Computed values

| crystal | symmetry | system | method | remark | result | experimental value |
|---|---|---|---|---|---|---|
| titanium niobium nitride Ti3Nb2N5 | No. 139 | - | DFT (PBEsol) | - | electronic DOS in a window of about ±0.4 eV centered on the Fermi energy 0.403 states/eV per atom | - |
| Hf3ZrC4 | Cmmm | neutral Zr vacancy, 32-atom cell | DFT (PBEsol) | - | electronic DOS in a window of about ±0.4 eV centered on the Fermi energy 0.274 states/eV per atom | - |
| Mg17La2 | P63/mmc | - | LAK | - | electronic DOS in a window of about ±0.4 eV centered on the Fermi energy 0.394 states/eV per atom | - |
| hafnium nitride HfN | No. 139 | neutral N vacancy (V_N), under -1% of biaxial strain in the (001) plane, 32-atom cell | DFT (PBEsol) | - | electronic DOS in a window of about ±0.4 eV centered on the Fermi energy 0.312 states/eV per atom | - |
| Ga2PSb | R3m | Cd substituting for Ga (next to 1 P and 3 Sb), 7.14% Cd | DFT (r2SCAN) | - | electronic DOS in a window of about ±0.4 eV centered on the Fermi energy 0.128 states/eV per atom | - |
| TiHfCN | R3m | - | LAK | - | electronic DOS in a window of about ±0.4 eV centered on the Fermi energy 0.279 states/eV per atom | - |
| ordered Si1.5Ge0.5C | No. 25 | B-for-Si substitution (B_Si) (site 2 of 4), 1 in 12 | DFT (PBEsol) | - | electronic DOS in a window of about ±0.4 eV centered on the Fermi energy 0.112 states/eV per atom | - |
| tin silicide SnSi5 | No. 164 | P-for-Si substitution (P_Si) (site 3 of 5), 10% P | rev-vdW-DF2 | - | electronic DOS in a window of about ±0.4 eV centered on the Fermi energy 0.134 states/eV per atom | - |
| SnSi4C3Ge2 | No. 8 | B-for-Si substitution (B_Si) (site 4 of 4), 1 in 12 | GFN1-xTB (tight binding) | - | electronic DOS in a window of about ±0.4 eV centered on the Fermi energy 0.101 states/eV per atom | - |
| Mg3ZnSe2S2 | No. 123 | - | PW91 | doubtful | electronic DOS in a window of about ±0.4 eV centered on the Fermi energy 0.043 states/eV per atom | - |
| InGa2AsSb2 | No. 156 | neutral interstitial As (As_i), 24-atom cell | DFT (PBEsol) | - | electronic DOS in a window of about ±0.4 eV centered on the Fermi energy 0.180 states/eV per atom | - |
| LaRhIn5 | P4/mmm | Pb substituting for In (12-fold site), 1 in 20 | DFT (r2SCAN) | - | electronic DOS in a window of about ±0.4 eV centered on the Fermi energy 0.401 states/eV per atom | - |
| Nb-W compound NbW3 | No. 65 | - | DFT (PBEsol) | - | electronic DOS in a window of about ±0.4 eV centered on the Fermi energy 0.479 states/eV per atom | - |
| magnesium scandium boride MgScB4 | No. 47 | - | DFT (PBEsol) | - | electronic DOS in a window of about ±0.4 eV centered on the Fermi energy 0.200 states/eV per atom | - |
| ordered Ga0.4Al0.6 | No. 12 | Li-for-Ga substitution (Li_Ga), 1 in 16 | DFT (r2SCAN) | doubtful | electronic DOS in a window of about ±0.4 eV centered on the Fermi energy 0.345 states/eV per atom | - |
| Mo | Im-3m | - | DFT (PBEsol) | - | electronic DOS in a window of about ±0.4 eV centered on the Fermi energy 0.636 states/eV per atom; Drude ħω_p (rms average over x, y and z) 8.812 eV; orientation-averaged ρλ product 5.891 10⁻¹⁶ Ω m² | plasma energy 7.5 eV; Mo (Im-3m): product of resistivity and mean free path 7.7 10⁻¹⁶ Ω m² (film, 295 K, by Fuchs' model, Fuchs-Sondheimer fit of resistivity against thickness) |
| Zr3Ti2C5 | C2/m | neutral C vacancy (site 1 of 3), 30-atom cell | DFT (PBE) | - | electronic DOS in a window of about ±0.4 eV centered on the Fermi energy 0.223 states/eV per atom | - |
| cubic perovskite SrNbO3 | Pm-3m | - | DFT (PBE) | - | electronic DOS in a window of about ±0.4 eV centered on the Fermi energy 0.250 states/eV per atom | - |
| tantalum zirconium selenide TaZrSe4 | No. 15 | Al-for-Zr substitution (Al_Zr), 25% Al | rev-vdW-DF2 | - | electronic DOS in a window of about ±0.4 eV centered on the Fermi energy 0.374 states/eV per atom | - |
| Si3CGe2 | No. 8 | B-for-C substitution (B_C) (site 2 of 2), 1 in 6 | DFT (PBEsol) | - | electronic DOS in a window of about ±0.4 eV centered on the Fermi energy 0.096 states/eV per atom | - |
| ordered PtS0.4Se1.6 | No. 164 | neutral antisite Pt on the Se sublattice (Pt_Se) (site 2 of 4), 45-atom cell | GFN1-xTB (tight binding) | - | electronic DOS in a window of about ±0.4 eV centered on the Fermi energy 0.319 states/eV per atom | - |
| zinc carbide Zn2C | No. 58 | - | AM05 | - | electronic DOS in a window of about ±0.4 eV centered on the Fermi energy 0.099 states/eV per atom | - |
| W2NbS4Se2 | No. 8 | - | DFT (LDA) | - | electronic DOS in a window of about ±0.4 eV centered on the Fermi energy 0.310 states/eV per atom | - |
| lutetium osmium boride LuOs3B2 | No. 191 | P-for-B substitution (P_B), 1 in 12 | LAK | - | electronic DOS in a window of about ±0.4 eV centered on the Fermi energy 0.524 states/eV per atom | - |